## Nb2SSeTe2 (P3m1)
DFT-LDA results
remark: doubtful: it includes the strain energy of another functional's geometry
enthalpy of formation: -0.73 eV per atom

## zinc-blende CdSe (F-43m), +3% uniaxial strain along [001], other dimensions held
GGA-PBE results
remark: without LO-TO splitting
highest phonon wavenumber at q = 0 (without LO–TO splitting): 149 cm-1
observed: unstrained CdSe (zincblende, F-43m): zone-centre TO phonon = 169 cm⁻¹ (300 K)

## α-lead fluoride (Pnma), (001) biaxial strain, ε∥ = +3.6%, ε⊥ = 0
vdW-DF-cx results
me*: 0.87 m0

## NiS (R3m), on the lattice of NiSe
r2SCAN meta-GGA results
DOS within ~0.2 eV of EF: 0.607 states/eV per atom

## Mg₂Bi₂O₇ (C2/m)
DFT-LDA results
remark: doubtful
hole effective mass (harmonic mean over directions): 4.432 m0

## HfCrN₂ (P6̄m2)
PET-OMat-S (machine-learned potential) results
lowest optical phonon frequency at Γ (imaginary shown as negative): 185.8 cm-1

## wurtzite CdS (P63mc)
GGA-PBE results
cell volume per atom: 26.1 Å³ per atom
observed: volume = 25.12 Å³/atom (diffraction)

## cubic barium titanate, (111) biaxial strain, ε∥ = +2.4%, ε⊥ = 0
PBE+U results
total energy per atom referenced to zero strain: 17.19 meV per atom
average in-plane stress (tensile positive): 8.493 GPa

## ZnSnO₂ (P4mm), at a pressure of 1.5 GPa
vdW-DF-cx results
calculated smallest direct gap: 1.501 eV

## hexagonal GST (P3̄m1), (0001) biaxial strain, ε = -1.6%
rVV10 results
total energy per atom referenced to zero strain: 3.866 meV per atom
average in-plane stress (tensile positive): -1.243 GPa

## HfFeH₂ (Cmmm)
MACE-MPA-0 (machine-learned potential) results
cell volume per atom: 8.7 Å³ per atom

## ZrTiTe₄, free-standing 2D crystal
DFT-LDA results
workfunction: 5.12 eV